{"formula": "Ag3Sb", "sg": "Pmmn, orthorhombic", "case": "(010) in-plane biaxial strain of +3%", "xc": "PET-MAD-S 1.6 (machine-learned potential)", "cell volume per atom [Å3/atom]": 20, "expt.": "unstrained Ag3Sb (Pmmn): volume 19.03 Å³/atom (diffraction)"}
{"formula": "KMgP", "sg": "P4/nmm, tetragonal", "xc": "PBEsol", "cell volume per atom [Å3/atom]": 24}
{"formula": "PdPtSi2", "sg": "P21/m, monoclinic", "case": "(001) in-plane biaxial strain of -3%", "xc": "PBEsol", "cell volume per atom [Å3/atom]": 14}
{"formula": "Hg7S5Se2", "sg": "R3m, rhombohedral", "xc": "PBE", "cell volume per atom [Å3/atom]": 28}
{"formula": "Co2Si", "sg": "P63/mmc, hexagonal", "xc": "GFN1-xTB (tight binding)", "cell volume per atom [Å3/atom]": 11, "expt.": "Co2Si (Pnma): volume 10.89 Å³/atom (diffraction)"}
{"formula": "CuAu-I ordered In0.5Ga0.5As", "sg": "P-4m2, tetragonal", "case": "+3% axial strain in the [110] direction", "xc": "AM05", "cell volume per atom [Å3/atom]": 26}
{"formula": "O2Ru", "sg": "Pa-3, cubic", "xc": "SevenNet-0 (machine-learned potential)", "cell volume per atom [Å3/atom]": 10, "expt.": "O2Ru (P42/mnm): volume 10.45 Å³/atom (diffraction)"}
{"formula": "Th2CeO6", "sg": "Immm", "case": "+1.6% uniaxial strain along [001]", "xc": "MACE-MPA-0 (machine-learned potential)", "cell volume per atom [Å3/atom]": 14}
{"formula": "ordered BaZr0.5Ti0.5O3", "sg": "P4/mmm, tetragonal", "case": "at 4 GPa", "xc": "CHGNet 0.3.0+D3(BJ) (machine-learned potential)", "cell volume per atom [Å3/atom]": 14}
{"formula": "zinc-blende GaAs", "sg": "F-43m", "xc": "PET-MAD-S 1.6 (machine-learned potential)", "cell volume per atom [Å3/atom]": 23, "expt.": "volume 22.59 Å³/atom (diffraction)"}
{"formula": "Au5CuSn6", "sg": "P-3m1", "xc": "SevenNet-0 (machine-learned potential)", "cell volume per atom [Å3/atom]": 23}
{"formula": "GeSe", "sg": "P63mc, hexagonal", "case": "at 2 GPa", "xc": "PET-OMat-S (machine-learned potential)", "cell volume per atom [Å3/atom]": 28, "expt.": "GeSe (Pnma) at ambient pressure: volume 22.57 Å³/atom (diffraction)"}
{"formula": "tetragonal O3PbTi", "sg": "P4mm, tetragonal", "case": "(110) in-plane biaxial strain of +1%", "xc": "PET-MAD-S 1.6 (machine-learned potential)", "cell volume per atom [Å3/atom]": 13, "expt.": "unstrained O3PbTi (P4mm): volume 12.66 Å³/atom (90 K, diffraction)"}
{"formula": "Ge3P4", "sg": "P63/m", "xc": "PET-OMat-S (machine-learned potential)", "cell volume per atom [Å3/atom]": 24}
{"formula": "RbAu3Se2", "sg": "P-3m1", "case": "+2.4% biaxial strain in the (0001) plane", "xc": "PET-OMat-S (machine-learned potential)", "cell volume per atom [Å3/atom]": 33, "expt.": "unstrained RbAu3Se2 (P-3m1): volume 28.17 Å³/atom (diffraction)"}
{"formula": "Sr2NbZrO6", "sg": "P4/mmm", "case": "at 12 GPa", "xc": "PBE", "cell volume per atom [Å3/atom]": 13}